First-principles data

ilmenite-type zinc tin trioxide, neutral O self-interstitial, supercell of 40 atoms by HSE06@PBE => computed widest gap near the Fermi level 2.566 eV, computed gap between filled and empty levels 2.566 eV; vs expt.: undoped ZnSnO3 (R-3): optical gap = 3.7 eV (at an unstated temperature, by optical absorption)
In3Al2P3As2 (R3m), (11-20) surface, 4.1 Å film by PBE => ionization energy 5.5 eV
tetragonal Mg2HgSeTe2 (I-4m2, tetragonal), neutral Mg antisite on the Hg site, 30-atom supercell, +2.4% in-plane biaxial strain, (001)-oriented in the ordered crystal's frame, pure-element reservoirs by r2SCAN (remark: doubtful: it includes the strain energy of another functional's geometry) => formation energy -1.8 eV
rhombohedral YInTeSe (R3m, rhombohedral) by PBEsol => formation energy -1.1 eV/atom
CuPt-ordered In2AsSb (R3m), (11-20) surface, 8.9 Å film by PBE (remark: doubtful: it includes the strain energy of another functional's geometry) => surface energy 0.4 J/m2
(001) face-centered cubic palladium surface, slab thickness = 11.7 Å by PBE => density of states within about 0.2 eV of the Fermi level 2.177 states/eV per atom
(001) orthorhombic HfPtSi surface (Pnma, orthorhombic), slab thickness = 11.3 Å by PBEsol => surface energy 2.6 J/m2
ZrO2 (Pca21), (100) surface, 7.9 Å film by PBE (remark: doubtful: the cells may differ in a second way, such as a distortion that only some of them made, so their differences needn't come from the stated change) => computed band gap 3.6 eV; vs expt.: bulk ZrO2 (phase not stated): band gap = 5.8 eV (indirect)
monoclinic yttrium orthoniobate (P2/c, monoclinic) by PBEsol (remark: without LO-TO splitting) => highest zone-center phonon frequency 794 cm-1; vs expt.: YNbO4 (M fergusonite (monoclinic), C2/c): highest zone-centre phonon = 815 cm⁻¹ (powder, Raman-active modes only, Raman spectroscopy)
monoclinic CoNi3Ge2Si2 (Pm, monoclinic) by r2SCAN+rVV10 => formation energy -0.3 eV/atom
VMoN2 (P-3m1) by PET-MAD-S 1.6 (machine-learned potential) => volume 9 Å³/atom
chalcopyrite CuGaS2 (I-42d), (110) surface, 7.6 Å film by revPBE => ionization energy 5.2 eV
CoNiSi4 (Pmmn), neutral Co vacancy, 24-atom cell by PBEsol => density of states within about 0.4 eV of the Fermi level 0.229 states/eV per atom
PdAg2 (C2/m), (100) surface, 4.2 Å film by PBEsol => surface energy 1.6 J/m2
(0001) alpha-quartz silicon(IV) oxide surface, slab thickness = 9.1 Å by PBE => electron affinity 4.5 eV; vs expt.: SiO2 (phase not stated): electron affinity = 0.9 eV
rock-salt sodium hydride, neutral H vacancy, 32-atom supercell, H-rich conditions by PBEsol (remark: doubtful) => formation energy 1.2 eV
(001) monoclinic RuRh surface (C2/m, monoclinic), slab thickness = 4.1 Å by PBEsol => density of states within about 0.2 eV of the Fermi level 1.527 states/eV per atom
orthorhombic In2GaSb3 (Imm2, orthorhombic) by PBEsol => elastic Debye temperature 210.4 K
(110) tetragonal BeZnO2 surface (I-42d, tetragonal), slab thickness = 6.1 Å by HSE06@PBE => computed band gap 4.4 eV
orthorhombic Hf2ZrTiN4Br4 (Fmm2, orthorhombic), two-dimensional (2D) nanosheet, 1L nanosheet by SCAN => computed band gap 1.8 eV
(001) orthorhombic SrCuO2 surface (Cmcm, orthorhombic), slab thickness = 8.0 Å by WC => computed band gap 0.5 eV; vs expt.: bulk SrCuO2 (Cmcm): band gap = 1.42 eV (single crystal, 300 K, polarized absorption)
trigonal ordered NbS1.5Se0.5 (P3m1, trigonal), Ta-on-Nb substitution (site 4 of 4), 8.33% Ta doping by PBE+D3(BJ) => lattice constant a 3.335 Å, lattice constant c 24.21 Å, mean distance from the doped site to its 6 nearest neighbours 2.523 Å, change in volume per atom -0.053 %
(11-20) 1H-CaAlSi surface, slab thickness = 8.4 Å by PBEsol (remark: doubtful: it includes the strain energy of another functional's geometry) => surface energy 1.1 J/m2
Sb2Se2S, two-dimensional (2D) nanosheet by PBE (remark: doubtful: it includes the strain energy of another functional's geometry) => energy of mixing from Sb2S3 and Sb2Se3 as such sheets -0.313 meV/atom
In2Ga3AlN6 (P3m1), Ge substituting for N (site 5 of 6), 4.17% Ge by PBEsol => lattice constant a 3.307 Å, lattice constant c 16.44 Å, mean distance from the doped site to its 4 nearest neighbours 2.280 Å, change in volume per atom 3.448 %
2H-stannic sulfide (P-3m1, trigonal), two-dimensional (2D) nanosheet, 2-layer by LDA => electron affinity 5.6 eV; vs expt.: SnS2 (P-3m1): electron affinity = 4.16 eV (single crystal, 300 K, slight surface contamination, possible band bending, XPS and IPES)
C-type yttrium sesquioxide, Mg-on-Y substitution (site 2 of 2), on 1 of 16 sublattice sites by r2SCAN => net spin moment of the cell 0.997 μB, largest spin moment on one atom 0.066 μB
orthorhombic MgCdZn2S4 (Amm2, orthorhombic), neutral S vacancy (next to 2 Mg and 2 Zn), supercell of 32 atoms by HSE06@PBE => computed widest gap near the Fermi level 2.550 eV, computed gap between filled and empty levels 2.550 eV
(111) cubic cerium hexaboride surface (Pm-3m, cubic), slab thickness = 7.1 Å by LDA => largest spin moment on one atom 0.430 μB
InAl3P2Sb2 (Pmm2) by HSE06 => computed band gap 1.1 eV
(11-20) hexagonal Cs2TiPCl surface (P-6m2, hexagonal), slab thickness = 4.3 Å by HSE06 => net magnetic moment 0.4 μB/atom
rhombohedral Al6C3N2 (R-3m, rhombohedral), neutral N vacancy, supercell of 33 atoms by r2SCAN (remark: doubtful) => net spin moment of the cell 0.125 μB, largest spin moment on one atom 0.010 μB